When PbLuO2F (Pnma) is calculated with r²SCAN+rVV10, the atomic volume is 15.9 A^3/atom. When CaPbF6 (R-3) is calculated with r²SCAN+rVV10, the atomic volume is 12.2 A^3/atom. When RbHg2 (I41/amd) is calculated with DFT (r2SCAN), the atomic volume is 37.3 A^3/atom. We ran DFT (r2SCAN) on HfB6 (Pm-3m) and found that its atomic volume is 9.3 A^3/atom. When CdTe (P-3m1) is calculated with r²SCAN+rVV10, the atomic volume is 33.6 A^3/atom. In experiments on CdTe (F-43m), the volume is 34.01 Å³/atom (diffraction). We ran DFT (r2SCAN) on thortveitite-type Cu2As2O7 and found that its atomic volume is 12.3 A^3/atom. In experiments on Cu2As2O7 (C2/c), the volume is 12.40 Å³/atom (293 K, diffraction). When Y2Ni9Be8 (R-3m) is calculated with DFT (r2SCAN), the atomic volume is 11.1 A^3/atom. We ran DFT (r2SCAN) on KBaF3 (Pm-3m) and found that its atomic volume is 25.5 A^3/atom.